Simulation summary

W3MoSe8 (P-6m2), I atom occupying a Se lattice site (I_Se) (site 1 of 4), 1 of 24 replaced; LDA (remark: doubtful); total magnetic moment per cell 0.221 Bohr magnetons; maximum local spin moment 0.047 Bohr magnetons
Ca3NiTiO6 (R-3c); PBEsol; maximum local spin moment 1.453 Bohr magnetons
TiO2, (110) film, t ≈ 8 Å, outermost O atoms replaced with S; RPBE (remark: doubtful); average DOS within approximately ±0.2 eV of the Fermi level 0.267 states/eV per atom
Si2N2O, (010) film, thickness t ≈ 8 Å; PBE; calculated smallest valence-to-conduction band gap at the same k-point 3.136 eV
Ga2TeSe (R-3m), (11-20) surface, 7.9 Å film; PET-OMat-S (machine-learned potential); surface energy per unit area 0.14 J/m²
LiCu2F5(001) (Cmcm), film thickness 9.7 Å; PBEsol; WF 7.39 eV
HfPdBi (I4mm), (110) surface, 14.3 Å film; r²SCAN+SOC (remark: doubtful: it includes the strain energy of another functional's geometry); surface energy per unit area 1.01 J/m²
FeSi-type RuSi (P213), Re substituting for Ru, 25% Re; PBE; unit cell dimension a 4.750 Å; mean dopant–neighbour distance over the 13 closest atoms 2.720 Å; per-atom volume change ΔV/V_0 1.077 %
zinc-blende CdSe (F-43m), (110) surface, 6.6 Å film; HSE06; calculated bandgap energy 2.34 eV; vs observed: bulk CdSe (zincblende, F-43m): band gap = 1.7 eV (300 K)
Ga2SeS (P-3m1), sheet, 2 layers; PBEsol+D3(BJ); electron affinity 3.75 eV
PtPdAuIn(110) (Pmm2), film thickness 7.1 Å; PBE; surface energy per unit area 0.85 J/m²
Mg3InGaO6 (R3m), P atom occupying an O lattice site (P_O) (site 3 of 6), 1 of 18 replaced; rSCAN; calculated largest spacing between adjacent energy levels near the Fermi level 1.184 eV; calculated gap between the highest occupied and lowest unoccupied levels 0.486 eV
TlGaSSe (P3m1); PBEsol+D3 (remark: doubtful: it includes the strain energy of another functional's geometry); formation energy from the elements -0.38 eV/atom
Al2AsSb(11-20) (P3m1), film thickness 10.4 Å; r2SCAN; mean nearest-neighbour distance 2.492 Å; vertical distance between the film's topmost and bottommost nuclei 9.192 Å; minimum distance between any two atoms 2.400 Å
CoC2N2S2 (C2/m); PBE; maximum local spin moment 0.800 Bohr magnetons; vs observed: ordered moment = 3.018 μB (for Co, 1.5 K, powder neutron diffraction)
Ag2CuSn (Pm), (010) surface, 20.6 Å film; optB88-vdW (remark: doubtful: it includes the strain energy of another functional's geometry); surface energy per unit area 0.58 J/m²
In5Ga3Al2Sb10 (Pm); r²SCAN+D3(BJ) (remark: doubtful: the gap is so narrow that the bands may be inverted); average electron effective mass 0.02 m_e
Zn3CdS2SeTe (Cm); PET-MAD-S 1.6 (machine-learned potential); G_VRH 23.94 GPa; isotropic Young's modulus in the Voigt–Reuss–Hill (VRH) scheme 63.10 GPa; Γ-point frequency of the computational cell's topmost phonon branch 290.9 1/cm; energy of mixing ΔE_mix (reference states: Cd4S2SeTe and Zn4S2SeTe, both in space group Pm) 17.01 meV/atom; ν_VRH 0.318; polycrystalline longitudinal sound velocity 4.225 km/s
ScInAl2N4(11-20) (P3m1), film thickness 6.6 Å; PET-OMat-S+D3(BJ) (machine-learned potential); surface energy per unit area 1.78 J/m²
Mo2S3Se (Pm), sheet, number of layers: 2; LDA (remark: doubtful); IP 5.94 eV
MgZnO2 (Amm2), neutral O vacancy (site 6 of 6), 24-atom cell, from the pure elements; PBE+D3 (remark: doubtful: it includes the strain energy of another functional's geometry); formation energy E_f 6.24 eV
SnPtS2Se2 (Pm); SevenNet-l3i5+D3(BJ) (machine-learned potential); bulk elastic modulus 44 GPa
NbSSe (R3m), sheet, number of layers: 2; PBE; average DOS within approximately ±0.2 eV of the Fermi level 0.889 states/eV per atom
HfCoGa(10-10) (P-62m), film thickness 11.9 Å; PET-OMat-S (machine-learned potential); surface energy per unit area 1.96 J/m²